Simulation summary

crystal, symmetry, case, measured, theory, remark, result
CdSb2O6, No. 136, -, -, HSE06 hybrid DFT, -, volume 12.2 A^3/atom
Mn5Ga, No. 65, "(131) surface, slab: large", -, RPBE, relaxed again to a c axis 7% shorter than its try's, energy of adsorption of CH3 (GGA-RPBE) 0.42 eV
Hf14ZrNbO32, No. 1, (001) surface, -, r2SCAN meta-GGA, -, surface formation energy 1.62 J m-2
Li5Mn2Fe3O10, No. 2, -, -, r2SCAN+U, -, "theoretical smallest direct band-gap energy Eg,dir 1.65 eV"
Ca2AuP, No. 166, -, -, r2SCAN+rVV10, -, "theoretical smallest direct band-gap energy Eg,dir 0.63 eV"
Ca5Ge3O11, No. 2, (011) surface, -, r2SCAN meta-GGA, -, surface formation energy 0.85 J m-2
TbPd5Ge, P4/mmm, -, -, r2SCAN meta-GGA, -, formation energy per atom -0.78 eV per atom
spinel Sn3N4, Fd-3m, -, -, HSE06 hybrid DFT, -, magnetization M 0.00 μB per atom
Ti8W2Ir, No. 12, -, -, DFT (PBEsol), -, formation energy per atom -0.21 eV per atom
Fe3Pd4, No. 139, "(107) surface, slab: large", -, r2SCAN meta-GGA, -, E_ads(F) from r2SCAN -1.024 eV
K2NiAs2, No. 63, -, volume = 26.32 Å³/atom (diffraction), r2SCAN meta-GGA, -, volume 26.3 A^3/atom
Mn3WS6, No. 146, -, -, r2SCAN meta-GGA, -, ρ 4.79 g/cm^3; E_hull (compound itself excluded from the hull) 167 meV per atom; cohesive energy per atom 4.33 eV per atom